Calculated properties

formula & symmetry & case & functional & remark & calculated band gap [eV] & measured \\
\hline
KNaMg2P2 & P4mm & - & N12-SX & - & 2.2 & - \\
Zn7S5Te2 & R3m, #160 & - & GGA-PBEsol & - & 0.2 & - \\
Al4BP5 & I-4m2, #119 & - & r2SCAN meta-GGA & - & 1.3 & - \\
ZnIn4As4S & R3m & - & MS1 & doubtful: the gap is so narrow that the bands may be crossed or inverted & 0.0 & - \\
SrMgCu2As2 & P-3m1, #164 & - & PBEsol+SOC & - & 0.0 & - \\
Ca2NI & P6_3/mmc, #194 & - & r2SCAN+D3(BJ)-ATM & - & 2.7 & - \\
InOCl & Pmmn, #59 & - & r2SCAN+rVV10 & - & 3.0 & - \\
Bi4Te4SeS & P2/m, #10 & lattice parameters set to Sn4Te4SeS values & r2SCAN+rVV10 & - & 0.3 & - \\
tetragonal PbTiO3 & - & - & r2SCAN meta-GGA & - & 2.1 & - \\
Ga3AlN4 & I-42m & - & HSE06 hybrid DFT & - & 3.6 & Al0.25Ga0.75N (alloy, amorphous): optical gap 4.1 eV (film, from transmission cutoff near 300 nm, UV-visible transmission) \\
Ge2SSe2Te & P3m1 & on the lattice of Pt2SSe2Te & HSE06 hybrid DFT & - & 0.0 & - \\
zinc-blende MgTe & - & ε_[110] = +2%, uniaxial & r2SCAN meta-GGA & - & 3.0 & unstrained MgTe (F-43m): band gap 3.6 eV \\
Sc6Ag4AlIn & I4/mmm & - & DFT-LDA & - & 0.0 & - \\
WZrGe2 & P-6m2, #187 & - & HSE06 hybrid DFT & - & 0.0 & - \\
CaNiGa2 & Cmcm, #63 & lattice parameters set to CaZnGa2 values & HSE06 hybrid DFT & - & 0.0 & - \\
TaSi2 & Fddd, #70 & +6.75% shear deformation between [100] and [001] & HISS & - & 0.0 & unstrained TaSi2 (P6222): band gap 0 eV (a metal, no gap) \\